{"compound": "orthorhombic HfWO5", "space_group": "Pmn2_1", "system": "-1% uniaxial strain parallel to [100]", "method": "HSE06@PBE", "computed smallest direct gap [eV]": 2.555}
{"compound": "monoclinic Ga3As2Sb", "space_group": "P2/m", "method": "DFT-PBEsol", "density of states within about 0.4 eV of the Fermi level [states/eV per atom]": 0.463}
{"compound": "trigonal ordered NbS1.5Te0.5", "space_group": "P3m1", "method": "rev-vdW-DF2", "volume [Å³/atom]": 21.0}
{"compound": "βII-trilithium vanadate", "system": "at 3 GPa", "method": "hybrid DFT (HSE06)", "computed band gap [eV]": 5.70, "experiment": "Li3VO4 (Pmn21) at ambient pressure: optical gap = 3.87 eV (single crystal, UV-visible transmission edge)"}
{"compound": "hexagonal CsScCl3", "space_group": "P6_3/mmc", "method": "DFT (r2SCAN)", "density of states within about 0.2 eV of the Fermi level [states/eV per atom]": 0.385}
{"compound": "VMoSSe3", "space_group": "P3m1", "system": "on the lattice of WMoSSe3", "method": "rVV10", "net magnetic moment [μB/atom]": 0.16}
{"compound": "monoclinic Ga5AlP6", "space_group": "Cm", "system": "-2% uniaxial strain parallel to [010]", "method": "PET-MAD-S 1.6 (machine-learned potential)", "volume [Å³/atom]": 20.1}
{"compound": "tetragonal Mg2SnPF3", "space_group": "P4/mmm", "method": "SevenNet-l3i5 (machine-learned potential)", "bulk modulus [GPa]": 64}
{"compound": "CdZn4S5", "space_group": "R3m", "system": "+2.4% biaxial strain in the (0001) plane", "method": "Stillinger-Weber (force field)", "energy relative to the unstrained cell [meV/atom]": 10.28, "mean in-plane stress, positive in tension [GPa]": 3.424}
{"compound": "cubic HfCr2", "space_group": "Fd-3m", "method": "DFT-PBEsol", "density of states at the Fermi level [states/eV per atom]": 0.604}
{"compound": "orthorhombic LuYIn2O6", "space_group": "Imm2", "method": "DFT (LDA)", "remark": "doubtful: it includes the strain energy of another functional's geometry", "formation energy [eV/atom]": -2.81}
{"compound": "GeSi2", "space_group": "P-3m1", "system": "+3.6% biaxial strain in the (0001) plane, other dimensions held", "method": "DFT-PBEsol", "remark": "without LO-TO splitting", "highest zone-center phonon frequency [cm-1]": 468}